Computed values

## L12 Ni3Mn (Pm-3m), on the lattice of Ni3Pd
DFT-HSE06 results
lowest optical phonon at the zone centre (negative if imaginary): 175.3 cm⁻¹

## AgLaPbSeTe₂ (Cmcm)
PET-OMAD-S (machine-learned potential) results
lowest optical phonon at the zone centre (negative if imaginary): 18.20 cm⁻¹

## V₄W₂C₅Si (P3m1)
PET-OMat-S (machine-learned potential) results
elastic constant C44: 137.4 GPa
Poisson's ratio (Hill average): 0.272
longitudinal speed of sound in a polycrystal: 7.422 km/s
transverse speed of sound in a polycrystal: 4.151 km/s
elastic Debye temperature: 630.1 K

## GeBi₂Te₄ (R3̄m), +1.5% uniaxial strain along [1-100]
rVV10 results
volume: 34.1 Å³ per atom
observed: unstrained GeBi2Te4 (R-3m): volume = 29.61 Å³/atom (diffraction)